GGA-PBE gives wurtzite GeC a ΔHf of 0.38 eV atom⁻¹.
DFT-LDA predicts that RbNaPb2F6 [P4/mmm, no. 123] has a ΔHf of -2.47 eV atom⁻¹.
PBE+D3(BJ) predicts that MoTaS2Te2 [P-6m2] has a ΔHf of -0.73 eV atom⁻¹.
GGA-PBE predicts that a 2D sheet of PtSSe has a ΔHf of -0.37 eV atom⁻¹.
MACE-MPA-0 (machine-learned potential) gives cubic perovskite SrTaO3 [Pm-3m, no. 221] a ΔHf of -3.02 eV atom⁻¹.
r²SCAN predicts that ordered Hf0.5Zr0.5O2 [I-4m2, no. 119] (remark: doubtful: it includes the strain energy of another functional's geometry) has a ΔHf of -3.73 eV atom⁻¹.
PET-MAD-S 1.6 (machine-learned potential) gives TaNbSi2 [R-3m] a ΔHf of -0.17 eV atom⁻¹.
PBE+D3(BJ) predicts that SrGeCO [P3m1, no. 156] has a ΔHf of -0.78 eV atom⁻¹.
rSCAN predicts that B2NAs [Cmm2, no. 35] (remark: doubtful: it includes the strain energy of another functional's geometry) has a ΔHf of 0.00 eV atom⁻¹.
MACE-MPA-0 (machine-learned potential) predicts that Ca2ZrSnO6 [Amm2, no. 38] has a ΔHf of -2.78 eV atom⁻¹.
WC gives Mn2P [P-62m, no. 189] (remark: doubtful: it includes the strain energy of another functional's geometry) a ΔHf of -0.54 eV atom⁻¹.
GGA-PBEsol predicts that NaFeO2 [C2/m] has a ΔHf of -1.43 eV atom⁻¹. In experiments on Na2Fe2O4 (phase not stated), the formation enthalpy is -1330.5 kJ/mol, or -1.7237 eV/atom (298 K).
MS2 gives InBP2 [P3m1, no. 156] (remark: doubtful: it includes the strain energy of another functional's geometry) a ΔHf of 0.15 eV atom⁻¹.
SevenNet-0 (machine-learned potential) predicts that VTaNb2N4 [P4/mmm, no. 123] has a ΔHf of -0.90 eV atom⁻¹.
GGA-PBE gives SnHfSi2O8 [Pmmm] a ΔHf of -2.35 eV atom⁻¹.
PET-MAD-S 1.6 (machine-learned potential) predicts that beta-CsPbI3 has a ΔHf of -1.34 eV atom⁻¹. When CsPbI3 (Pnma) is measured, the formation enthalpy is -538.9 kJ/mol (solution calorimetry in DMSO).
GGA-PBEsol predicts that AgYO2 [R-3m, no. 166] has a ΔHf of -2.16 eV atom⁻¹.
PET-OMAD-S (machine-learned potential) predicts that Ca4Li2PbBi [R-3m, no. 166] has a ΔHf of -0.49 eV atom⁻¹.
DFT-LDA gives RuCuAl4 [I422, no. 97] (remark: doubtful: it includes the strain energy of another functional's geometry) a ΔHf of -0.33 eV atom⁻¹.
MACE-MPA-0 (machine-learned potential) predicts that Zn3SeTe2 [C222_1, no. 20] has a ΔHf of -0.56 eV atom⁻¹.
GGA-PBEsol gives K2CuFeH6 [P4/mmm, no. 123] (remark: doubtful: it includes the strain energy of another functional's geometry) a ΔHf of 0.00 eV atom⁻¹.
SevenNet-l3i5 (machine-learned potential) predicts that Ni2WSn [Fm-3m, no. 225] has a ΔHf of 0.12 eV atom⁻¹.
GGA-PBEsol predicts that VCr3Si4 [R3, no. 146] has a ΔHf of -0.40 eV atom⁻¹.
WC gives Ba2Bi2O5 [P2_1/c, no. 14] (remark: doubtful: it includes the strain energy of another functional's geometry) a ΔHf of -1.98 eV atom⁻¹.